First-principles data

## La3RuIr2In3 intermetallic (P-62m)
DFT-LDA results
bulk modulus: 112 GPa

## TiB4O2N4 (P-1)
hybrid DFT (HSE06) results
calculated band gap: 1.70 eV

## AlNH3PO4 (P3)
hybrid DFT (HSE06) results
calculated smallest direct band-gap energy Eg,dir: 7.10 eV

## KRu11O47I (P1)
hybrid DFT (HSE06) results
calculated energy gap including spin-orbit interaction: 1.17 eV

## In3Se4 (R-3m)
r2SCAN+rVV10 results
cell volume per atom: 25.2 A^3/atom

## BaSrSiO4 (P3)
hybrid DFT (HSE06) results
calculated smallest direct band-gap energy Eg,dir: 6.03 eV

## In2CuPS2 (I-4m2)
DFT (r2SCAN) results
calculated smallest direct band-gap energy Eg,dir: 0.22 eV

## Ni2Si (dinickel silicide) (P-3m1), (10-11) slab, no spin
DFT (r2SCAN) results
remark: perhaps lowered by a distortion
surface energy per unit area: 1.75 J/m^2

## Ni2CsSiAsO7 (R-3)
r2SCAN+U+rVV10 results
calculated band gap: 1.02 eV

## scandium thorium nitride (Sc7ThN8) (Fm-3m)
DFT (r2SCAN) results
cell volume per atom: 12.3 A^3/atom

## hafnium tin oxide (Hf7SnO16) (P1)
DFT (r2SCAN) results
rigidity modulus: 95 GPa
Young's modulus: 248 GPa

## titanium vanadium iridium oxide (Ti3VIr2O) (Fd-3m)
DFT (PBEsol) results
ΔHf: -1.27 eV per atom

## Mg2HfSn3I14 (P1)
hybrid DFT (HSE06) results
cell volume per atom: 44.7 A^3/atom

## magnesium cadmium telluride (MgCdTe2) (I-42d)
r2SCAN+rVV10 results
magnetization M: 0.00 μB per atom

## barium copper scandium selenide (BaCuScSe3) (Cmcm)
DFT (r2SCAN) results
density: 5.53 g/cm³
energy relative to competing phases: -56 meV atom⁻¹
E_coh per atom: 4.66 eV per atom

## ReW5KAsTe7 (P1), (001) slab
DFT (r2SCAN) results
remark: on the K side of (001), next to Re
r2SCAN activation energy for dissociation of adsorbed CH4: 0.83 eV
activation barrier Ea for dissociative adsorption of CH4(g) calculated with the r2SCAN functional: 0.71 eV
r2SCAN transition-state energy for CH4 dissociation: 0.71 eV

## BaSnB2O6 (R-3)
DFT (r2SCAN) results
bulk modulus: 108 GPa

## Ac2AsP (P63/mmc)
r2SCAN+rVV10 results
cell volume per atom: 32.4 A^3/atom

## WB6O12 (R-3), compare: mixture
RPBE against the same mixture relaxed again results
E_RPBE(compound) − E_RPBE(competing-phase mixture): 36 meV atom⁻¹

## cesium aluminum telluride (CsAlTe2) (C2/c)
hybrid DFT (HSE06) results
calculated band gap: 2.87 eV

## Sr12GdBi10Cu12ScS36 (Pm)
DFT (r2SCAN) results
rigidity modulus: 29 GPa
Young's modulus: 74 GPa

## Mg4TeSe3 (P-43m)
r2SCAN+rVV10 results
ΔHf: -1.33 eV per atom

## Pd6SiSb (Pmc21), (110) slab
DFT (r2SCAN) results
surface energy per unit area: 1.17 J/m^2

## hexagonal close-packed rhenium, no spin
DFT (r2SCAN) results
cell volume per atom: 14.7 A^3/atom
expt.: Re (P63/mmc): volume = 14.71 Å³/atom (diffraction)